Calculated properties

Os2HfSi (space group Fm-3m) by r2SCAN -> volume per atom 14.8 Å3/atom
LiAlO2 (space group I-42d) by r2SCAN -> ρ 2.72 g/cm^3, energy relative to competing phases 30 meV per atom, E_coh 5.65 eV per atom [measured: LiAlO2 (phase not stated): density 2.55 g/cm³]
pyrite-type PtP2 (space group Pa-3), non-spin-polarized by r2SCAN -> volume per atom 15.6 Å3/atom [measured: PtP2 (Pa-3): volume 15.40 Å³/atom (diffraction)]
Nb15Si4N21 (space group P-6m2), gap: HSE06, wavelength: 248, period: 100, width: 30, height: 150 by Meep, on r2SCAN -> 248 nm extinction ratio as a wire-grid polarizer 46.3 dB, wire-grid transmittance T at λ = 248 nm 41 %